First-principles data

Compound	Space group	System	Method	Remark	Result	lab value
ordered Sn0.1Ge0.3Si0.6	Imm2, No. 44	+3% isotropic strain within the (100) plane	DFT (r2SCAN)	doubtful: differences from other cells or methods may come from unequal k-meshes, smearings or other settings; without LO-TO splitting	highest optical phonon frequency at Γ 460 1/cm	-
orthorhombic Sb2Se3	Pnma	+2% uniaxial strain along [001]	MACE-MPA-0+D3(BJ) (machine-learned potential)	-	strain-induced change in total energy 1.178 meV per atom; uniaxial stress (+ tensile, − compressive) 0.680 GPa	-
GaAl5N6	P3m1, No. 156	uniaxial strain ε = -3% along [0001]	DFT (r2SCAN)	-	atomic volume 10.4 A^3/atom	-
Rb2TeO3	P321	-0.75% biaxial strain in the (0001) plane	DFT (r2SCAN)	-	lowest zone-centre optic mode frequency (negative when imaginary) 61.53 1/cm	-
NbTa3	Immm	at 8 GPa	DFT (r2SCAN)	-	electronic density of states near the Fermi level (within about 0.2 eV) 1.232 states/eV per atom; Fermi-surface average of vF 4.790 10⁵ m/s	-
FeCoNiZnN	Pmmm, No. 47	-	r2SCAN+rVV10	-	atomic volume 10.5 A^3/atom	-
Pd4Sn	P2/m, No. 10	-	hybrid DFT (HSE06)	-	electronic density of states near the Fermi level (within about 0.4 eV) 0.315 states/eV per atom	-
PtPdNi2Si2	P4mm	+1.6% uniaxial strain along [001]	DFT (r2SCAN)	-	electronic density of states near the Fermi level (within about 0.2 eV) 0.163 states/eV per atom; orientationally averaged unscreened plasma frequency 3.632 eV; Drude ħω_p (ab-plane component) 3.815 eV; ωp ∥ c 3.235 eV; mean ρ0 × λ over crystal directions 27.04 10⁻¹⁶ Ω m²; ρλ figure of merit for basal-plane transport 24.56 10⁻¹⁶ Ω m²	-
Sn4PbTe5	I4	-	HISS	-	electron effective mass 0.13 m₀	-
MgPtAs	F-43m, No. 216	-	DFT-PBEsol	-	resistivity ρ at 300 K 25.4 micro-ohm cm	-
Al3NPAs	Imm2	-1% biaxial strain in the (001) plane	DFT (r2SCAN)	-	calculated energy band gap 0.66 eV	-
h-BN	-	+2.4% isotropic strain within the (0001) plane	DFT (LDA)	-	calculated minimum vertical band gap 4.224 eV	BN (hexagonal layered, P63/mmc): smallest direct gap 6.36 eV (film, 300 K, photocurrent excitation spectroscopy)
NiIn	P6/mmm, No. 191	at the lattice parameters of CuIn	PET-OMat-S (machine-learned potential)	-	lowest zone-centre optic mode frequency (negative when imaginary) 74.50 1/cm	-
RbBa2O6At	R-3	-	HISS	-	atomic volume 18.2 A^3/atom	-
Zr2Fe2Al	Immm, No. 71	uniaxial strain ε = +1.5% along [100]	DFT-PBEsol	-	atomic volume 15.8 A^3/atom	-
Ca3Sb2S4Te2	R-3m, No. 166	+1.5% biaxial strain in (0001), no Poisson relaxation	rVV10	-	calculated minimum vertical band gap 0.915 eV	-
Ba3Ca3Bi2SbH3	R32, No. 155	at p = 8 GPa	HSE03	-	lowest zone-centre optic mode frequency (negative when imaginary) 48.04 1/cm	-
Ni3V2O8	P-1, No. 2	-	DFT-PBEsol	-	θD from the mean sound velocity 395.0 K	-
BaSrCoPdN	Imma, No. 74	-	hybrid DFT (HSE06)	-	calculated energy band gap 0.00 eV	-
ordered ZnSiP1.5Sb0.5	C2, No. 5	at the lattice parameters of Cd2Si2P3Sb	DFT (r2SCAN)	-	lowest zone-centre optic mode frequency (negative when imaginary) 83.70 1/cm	-
CdMn2SnO6	R3	-	MACE-MPA-0 (machine-learned potential)	without LO-TO splitting	highest optical phonon frequency at Γ 553 1/cm	-
Ta4Rh3Au	I4/mmm, No. 139	-	DFT (r2SCAN)	-	electronic density of states near the Fermi level (within about 0.4 eV) 0.713 states/eV per atom; largest normal-mode wavenumber at the simulation cell's Brillouin-zone center 223.6 1/cm; formation energy referenced to the P4/mmm phases of TaRh and TaAu 8.978 meV per atom	-
Cu2CdSnS2Te2	Fmm2, No. 42	-	DFT (r2SCAN)	-	largest normal-mode wavenumber at the simulation cell's Brillouin-zone center 293.0 1/cm	-
CaZnGa	P6_3/mmc, No. 194	-	DFT-PBEsol	-	compression modulus 51 GPa	-